DFT results

Crystal & Space group & System & Functional & Remark & Formation energy [eV per atom] & experimental value \\
\hline
Nb$_2$WSeS$_5$ & Cm & - & rVV10 & - & -0.93 & - \\
Ti$_5$Mo$_3$ & Pmm2 & - & DFT-PBEsol & - & -0.06 & - \\
NaCu$_3$Hg$_2$Ge$_2$S$_8$ & C2 & - & hybrid DFT (HSE06) & - & -0.46 & - \\
L12 Pt$_3$Al & - & - & DFT-PBEsol & - & -0.71 & Pt3Al (P4/mbm): formation enthalpy -280 kJ/mol (quoted from the de Boer 1988 and Pretorius 1991 compilations) \\
Nb$_4$Ru$_5$Ir & P$\bar{1}$ & - & PET-OMAD-S (machine-learned potential) & - & -0.23 & - \\
Pt$_2$CuGa & I4/mmm & - & MS-PBEl & doubtful: it includes the strain energy of another functional's geometry & -0.52 & - \\
ZnAl$_2$SeTe$_3$ & P1 & - & r²SCAN+D4 & - & -0.65 & - \\
Ta$_2$NbW$_{13}$ & Amm2 & - & DFT (r2SCAN) & - & -0.06 & - \\
IrRh$_2$Co$_5$ & C222$_1$ & - & DFT (r2SCAN) & - & 0.00 & - \\
TaNiGe & Pnma & - & r²SCAN+rVV10 & - & -0.47 & - \\
ZrAl2Si & I4/mmm & - & r²SCAN+rVV10 & doubtful: it includes the strain energy of another functional's geometry & -0.49 & - \\
LaAt$_3$ & Cmcm & 2D slab, 1 layer & DFT (LDA) & - & -1.51 & - \\
IrCo$_3$Te$_8$ & C2/m & - & DFT-PBEsol & doubtful: it includes the strain energy of another functional's geometry & -0.13 & - \\
Nb$_2$Rh$_3$Zn & P4/mmm & - & DFT-PBEsol & - & -0.44 & - \\
Cs$_3$RbMg$_4$P$_4$ & I4mm & - & TPSS & doubtful: it includes the strain energy of another functional's geometry & -0.69 & - \\
Zn$_2$AlIn$_3$Si$_2$N$_8$ & C2 & - & DFT (LDA) & doubtful: it includes the strain energy of another functional's geometry & -1.01 & - \\